First-principles data

Crystal & Space group & System & Theory & Result & experiment \\
\hline
trigonal Hf6N2O & P-31m, no. 162 & neutral hafnium vacancy, supercell of 27 atoms & r2SCAN meta-GGA & average nearest-neighbor outward relaxation at the defect site 0.057 Å; maximum displacement of a host atom from its unrelaxed position 0.115 Å & - \\
zircon-type scandium vanadate & I41/amd, no. 141 & substitutional rhenium impurity at the vanadium site, 1-in-8 replacement & HSE03 & computed max. energy gap near EF 2.574 eV; computed gap between the highest occupied and lowest unoccupied levels 1.367 eV; net μ_spin per cell 2 μ_B; largest on-site spin moment 0.885 μ_B & undoped ScVO4 (I41/amd): optical gap 3.49 eV (77 K, lowest band of the luminescence excitation spectrum) \\
hexagonal strontium oxychloride & P63mc, no. 186 & substitutional lead impurity at the strontium site (10-fold site), 1-in-16 replacement & HSE06 hybrid DFT & lattice constant a 9.525 Å; cell parameter along the c axis 7.248 Å; mean distance between the dopant and the closest atom 2.208 Å; volume change per atom 0.122 % & - \\
rhombohedral Hf4MoC3N2 & R-3m, no. 166 & substitutional boron impurity at the nitrogen site, 1-in-6 replacement & HSE06 hybrid DFT & near-Fermi-level density of states (DOS, window half-width ≈ 0.4 eV) 0.196 states/eV per atom & - \\